## monoclinic In2Al2P3As [Pm, no. 6]
PBEsol results
volume: 23.5 Å³ per atom

## tetragonal Sr2ZrTiO6 [I4/m, no. 87]
PET-OMat-S (machine-learned potential) results
volume: 13.2 Å³ per atom

## monoclinic HfNbN2 [C2/m, no. 12]
PET-MAD-S 1.6 (machine-learned potential) results
volume: 11.1 Å³ per atom

## Nb2W3 [Fmmm]
PBE results
volume: 16.8 Å³ per atom

## orthorhombic Ta2NbMoCo12 [Imm2, no. 44]
PBE results
volume: 11.8 Å³ per atom

## monoclinic Hg3O2Cl2 [P21/c, no. 14]
PBE results
volume: 21.0 Å³ per atom
measured: volume = 19.60 Å³/atom (diffraction)

## monoclinic VNbSe5 [P2/m, no. 10]
PBEsol results
volume: 25.1 Å³ per atom

## tetragonal MoCo [P4/mmm, no. 123]
PBEsol results
volume: 12.5 Å³ per atom

## hexagonal cupric oxide [P63mc, no. 186]
LDA results
volume: 10.6 Å³ per atom
measured: CuO (C2/c): volume = 9.85 Å³/atom (diffraction)

## monoclinic In2GaAlAs4 [Cm, no. 8]
PET-OMAD-S (machine-learned potential) results
volume: 25.5 Å³ per atom

## rhombohedral Cu3TaSeS3 [R3m, no. 160]
PET-OMat-S (machine-learned potential) results
volume: 21.6 Å³ per atom

## monoclinic TiW [P21/m, no. 11]
r2SCAN results
volume: 16.1 Å³ per atom

## rhombohedral Y2Zn17 [R-3m, no. 166]
PET-OMat-S (machine-learned potential) results
volume: 16.1 Å³ per atom
measured: volume = 16.07 Å³/atom (diffraction)

## KNaH2S2 [Pm]
PBE results
volume: 21.7 Å³ per atom

## tetragonal CoAu [P4/mmm, no. 123]
EAM (force field) results
volume: 14.0 Å³ per atom

## triclinic HfTiZr2O8 [P1, no. 1]
PBEsol results
remark: doubtful: this method may have relaxed the cell to another structure than the given one
volume: 11.1 Å³ per atom

## orthorhombic Cd2ZnTe3 [Imm2, no. 44]
PET-OMAD-S (machine-learned potential) results
volume: 32.0 Å³ per atom

## orthorhombic LaNi4Pt [Cmmm, no. 65]
optB88-vdW results
volume: 15.2 Å³ per atom

## rhombohedral ordered Cd0.5Hg0.5Te [R3m, no. 160]
Stillinger-Weber (force field) results
volume: 33.8 Å³ per atom

## monoclinic zinc metastannate [C2/m, no. 12]
PBE results
volume: 12.7 Å³ per atom

## NaAgO2 [C2/m]
PBEsol results
volume: 13.0 Å³ per atom

## Co2NiSi6 [I4/mmm]
PBEsol results
volume: 12.6 Å³ per atom

## cubic FeGeNi4O8 [F-43m, no. 216]
PET-OMat-S (machine-learned potential) results
remark: not the ground state
volume: 10.4 Å³ per atom

## beta-silicon carbide
PBEsol results
volume: 10.4 Å³ per atom
measured: volume = 10.35 Å³/atom (diffraction)